Calculated properties

formula & symmetry & system & measured & functional & remark & result \\
\hline
NbTiSe$_{4}$ & Cmmm & - & - & DFT (LDA) & - & heat of formation -0.86 eV/atom \\
Mn$_{3}$Fe$_{2}$IrSi$_{6}$ & C2/m & - & - & HSE12s & - & volume 10.6 Å³ per atom \\
YGa2AlN4 & I-4 & - & - & DFT-HSE06 & - & theoretical lowest direct bandgap 3.797 eV \\
Ti$_{2}$AgAl$_{3}$ & P6$_{3}$/mmc & - & - & DFT-r2SCAN & - & ρ$_{calc}$ 4.872 g/cm^3; average nearest-neighbor distance 2.651 Å; a 5.244 Å; c 8.144 Å; average nearest-neighbor distance at the 6-coordinate Ag site 2.570 Å \\
Sc3Ni4Zn2 & C2/m & on the lattice of Sc3Pd4Zn2 & - & PET-OMat-S (machine-learned potential) & - & incompressibility 42 GPa \\
Ti$_{3}$Sn & Pm$\bar{3}$m & - & - & DFT (LDA) & - & heat of formation -0.33 eV/atom \\
L10 FeNi & P4/mmm & +2.4% [001] uniaxial strain & unstrained FeNi (P4/mmm): volume = 11.49 Å³/atom (diffraction) & DFT-PBEsol & - & volume 10.8 Å³ per atom \\
In2SSe2 & Cc & - & - & DFT-HSE06 & - & theoretical E$_{g}$ 1.91 eV \\
Ti$_{3}$HfC$_{4}$ & Cmmm & - & - & MACE-MPA-0 (machine-learned potential) & - & incompressibility 251 GPa \\
YSc3Sb3Te & Imma & - & - & DFT-r2SCAN & - & volume 26.8 Å³ per atom \\
Nb4Mn3Fe & Pmmm & - & - & PET-OMat-S (machine-learned potential) & - & Hill shear modulus 78.39 GPa; Hill Young's modulus E$_{H}$ 207.2 GPa; Poisson's ratio (Voigt–Reuss–Hill average) 0.322; longitudinal sound speed in the polycrystalline material 5.927 km/s; polycrystalline transverse sound velocity 3.040 km/s; Debye temperature from elastic constants 415.8 K \\
C$_{10}$H$_{6}$Tl$_{2}$F$_{4}$N$_{4}$ & C2/m & - & - & r2SCAN+D3(BJ) & - & theoretical E$_{g}$ 1.94 eV \\
Li3TaNb2Co3Al3 & P1 & - & - & DFT-r2SCAN & - & volume 13.4 Å³ per atom \\
Al3B3N3SbP2 & P31m & +1.5% biaxial strain in the (0001) plane & - & PBEsol+D3(BJ) & - & median photon energy of the optical transitions 5.174 eV; E(ε) − E(0) 6.504 meV/atom; avg. in-plane stress (+ = tension) 5.729 GPa \\
Sc$_{3}$CoIn$_{2}$ & P4/mmm & - & - & DFT-PBEsol & - & theoretical E$_{g}$ 0.00 eV \\
NbCo$_{2}$Al & Fm$\bar{3}$m & same cell size and shape as NbIr$_{2}$Al & unstrained NbCo2Al (L2_1, Fm-3m): saturation moment per atom = 0.338 μB & SOGGA & - & magnetization M 0.50 Bohr magnetons per atom \\
Zn$_{2}$In$_{2}$As$_{2}$SeS & Pm & shear strain of +3.38% between the [100] and [010] directions & - & DFT-PBEsol & - & E(ε) − E(0) 1.354 meV/atom; σ$_{shear}$ 0.537 GPa \\
TiNi$_{2}$Si$_{6}$ & P$\bar{3}$m1 & -1% isotropic strain within the (0001) plane & - & MACE-MPA-0 (machine-learned potential) & - & E(ε) − E(0) 2.192 meV/atom; avg. in-plane stress (+ = tension) -2.422 GPa \\
MgY3Al2 & P4/mmm & - & - & PET-MAD-S 1.6 (machine-learned potential) & - & c$_{44}$ 55.73 GPa; Poisson's ratio (Voigt–Reuss–Hill average) 0.237; longitudinal sound speed in the polycrystalline material 5.095 km/s; polycrystalline transverse sound velocity 2.992 km/s; Debye temperature from elastic constants 338.5 K \\
TaHf$_{7}$N$_{4}$ & P3m1 & -0.8% isotropic strain within the (0001) plane & - & mBEEF & - & density of states N(E) averaged over approximately E$_{F}$ ± 0.4 eV 0.537 states/eV per atom \\
Mn$_{13}$CoIr$_{2}$ & P4/mmm & - & - & DFT-PBEsol & doubtful & ρ$_{calc}$ 10.71 g/cm^3; average nearest-neighbor distance 2.477 Å; a 5.052 Å; c 7.035 Å; Mn-site bond distance averaged over the first neighbor shell 2.613 Å \\
Ni2S3 & R-3 & on the lattice of Ni2Se3 & - & DFT (LDA) & - & theoretical E$_{g}$ 0.00 eV \\
PbMn2F6 & P-31m & spins alternating (11-20) planes & - & optB88-vdW+U+SOC & - & largest atomic spin magnetic moment 4.701 Bohr magnetons; maximum absolute local orbital moment 0.002 Bohr magnetons \\
Pb2ZrO4 & I4/mmm & - & - & DFT (LDA) & - & theoretical E$_{g}$ 1.74 eV \\